First-principles data

Q: What does WC give for KCaBr3 (10-11) [R-3] (12.5 Å thin film)?
A: The E_vac − E_VBM is 5.96 eV.

Q: What does LDA give for the (11-20) surface of CdZn4Se2Te3 [R3m] (6.3 Å film)?
A: The E_vac − E_CBM is 3.89 eV.

Task: estimate the r²SCAN result for RuCuO4 [P2_1/c].
Answer: average volume per atom 10.1 Å³ per atom

Q: What does BEEF-vdW give for Ir8Pd (001) [I4/mmm] (5.7 Å thin film) (remark: doubtful)?
A: The N(E) within ~0.2 eV of EF is 1.456 states/eV per atom.

Task: estimate the PBEsol result for the (101) surface of Hf5MnRh4 [P4/mmm] (9.4 Å film).
Answer: surface energy per unit area 2.61 J/m^2

Task: estimate the MACE-MPA-0 (machine-learned potential) result for MgNi [P6_3/mmc].
Answer: heat of formation -0.15 eV/atom

Task: estimate the HISS result for the (100) surface of Na2SrCoO4 [I-4] (5.7 Å film).
Answer: E_vac − E_VBM 6.68 eV

Experimentally, AgVO3 (C2/c) has a volume of 14.08 Å³/atom (diffraction).
Q: What does MACE-MPA-0 (machine-learned potential) give for α-AgVO3?
A: The average volume per atom is 16.2 Å³ per atom.

Task: estimate the GAM result for KAuCl2 (100) [C2/m] (4.1 Å thin film).
Answer: E_vac − E_CBM 2.39 eV

Task: estimate the PBEsol result for FeCoPt6Cu8 [P-1].
Answer: heat of formation -0.07 eV/atom

Task: estimate the PET-OMat-S (machine-learned potential) result for Ag2In [I41/amd].
Answer: average volume per atom 19.6 Å³ per atom

Q: What does r²SCAN give for Zr2MoGe2 [P4/mbm]?
A: The average volume per atom is 17.9 Å³ per atom.

Q: What does HSE06+D3(BJ) give for a neutral Pt vacancy (6-fold site) in Pt2BiSe3 [R-3m] (48-atom cell)?
A: The N(E) within ~0.4 eV of EF is 0.291 states/eV per atom.

Q: What does DD-r2SCANH give for a neutral Zn vacancy in Zn2CrAl3O8 [R-3m] (28-atom cell)?
A: The calculated energy separation between the highest filled and lowest empty states is 1.879 eV, the total magnetization of the cell is 4 μB and the highest spin magnetic moment among all atomic sites is 2.004 μB.

Task: estimate the HSE06 result for AuCu2NiSn2 (100) [C2/m] (6.5 Å thin film).
Answer: WF 4.41 eV

Task: estimate the PBEsol result for Pt2CuAl [Pmmm].
Answer: average volume per atom 13.6 Å³ per atom